According to HSE06, Ac2O3 (P-3m1) has a calculated band gap of 5.0 eV.
According to HSE06, LiSrSb (Pnma) has a calculated band gap of 1.2 eV.
According to r2SCAN, Ho3Ni6Ge2 (Im-3m) (remark: 4f levels left out) has a calculated band gap of 0.0 eV.
According to HSE06, DyIn₃O₆ (I2₁2₁2₁) (remark: 4f levels left out) has a calculated band gap of 3.1 eV.
At the r2SCAN level, W$_{6}$Al$_{4}$Ge$_{3}$Si$_{4}$ (No. 139) shows a calculated band gap of 0.0 eV.
At the HSE06 level, HfSnO$_{3}$ (hafnium tin oxide) (No. 148) shows a calculated band gap of 3.6 eV.
According to r2SCAN, MgCd$_{2}$O$_{3}$ (magnesium cadmium oxide) (No. 36) has a calculated band gap of 1.3 eV.
At the r2SCAN level, Ta$_{7}$WSi$_{16}$ (tantalum tungsten silicide) (No. 16) shows a calculated band gap of 0.0 eV.
At the HSE06 level, MgSi2O5 (Pnna) shows a calculated band gap of 6.8 eV.
At the DD-r2SCANH with spin-orbit coupling level, ScInF₄ (Cmcm) shows a calculated band gap of 5.8 eV.
According to DD-r2SCANH, LiAlC (lithium aluminum carbide) (No. 166) has a calculated band gap of 2.1 eV.
At the r2SCAN level, DyTm2Ru2GaGe2 (Cmcm) (remark: 4f levels left out) shows a calculated band gap of 0.0 eV.
According to r2SCAN+rVV10, intermetallic BaScSn (No. 129) has a calculated band gap of 0.0 eV.
According to HSE06, BaCa(O$_{2}$)$_{2}$ (No. 14) has a calculated band gap of 3.9 eV.
According to PBEsol, intermetallic LiPt$_{5}$Cu$_{3}$ (No. 164) has a calculated band gap of 0.0 eV.
At the r2SCAN+rVV10 level, Sr3AlO4F (Pnma) shows a calculated band gap of 5.0 eV.
According to HSE06, MgSiN$_{2}$ (No. 26) has a calculated band gap of 4.7 eV. In the lab, MgSiN2 (Pna21) shows a band gap of 5.6 eV (X-ray emission and absorption).
According to HSE06, Sb20S3F54 (P1) has a calculated band gap of 4.0 eV.
According to evGW0, GaAlO$_{3}$ (gallium aluminum oxide) (No. 148) has a calculated band gap of 7.4 eV. In the lab, GaAlO3 (alloy, R-3c) shows a band gap of 6.45 eV (film, XPS energy-loss onset).
According to r2SCAN, K$_{7}$LiSi$_{8}$ (potassium lithium silicide) (No. 205) has a calculated band gap of 2.1 eV.
At the HSE06 level, Ca3Y2Si3O12 (Ia-3d) shows a calculated band gap of 5.7 eV.
At the HSE06 level, VO$_{2}$F (No. 152) shows a calculated band gap of 3.0 eV.
According to HSE06, Cd$_{5}$SeS$_{4}$ (No. 160) has a calculated band gap of 1.7 eV.
According to an optimally tuned hybrid with spin-orbit coupling, tetragonal TlInSe2 (I4/mcm) has a calculated band gap of 1.1 eV. In experiments on it, the band gap is 1.1 eV.
According to HSE06, AgCu$_{2}$PS$_{4}$ (No. 31) has a calculated band gap of 2.4 eV.
According to r2SCAN, Pa$_{3}$SbN$_{4}$ (No. 166) has a calculated band gap of 0.0 eV.
According to r2SCAN, intermetallic Co$_{2}$Ni$_{5}$Al (No. 139) has a calculated band gap of 0.0 eV.
At the r2SCAN level, NaMgHf$_{2}$B$_{6}$ (sodium magnesium hafnium boride) (No. 164) shows a calculated band gap of 0.0 eV.
According to HSE06, SrCa(SO4)2 (P-1) has a calculated band gap of 7.8 eV.
At the HSE06 level, CsCu$_{2}$NbS$_{4}$ (cesium copper niobium sulfide) (No. 17) shows a calculated band gap of 2.8 eV.
At the r2SCAN level, Ti$_{4}$SnC$_{3}$ (titanium tin carbide) (No. 194) shows a calculated band gap of 0.0 eV.
At the r2SCAN level, CsPaTeO6 (Imma) shows a calculated band gap of 2.8 eV.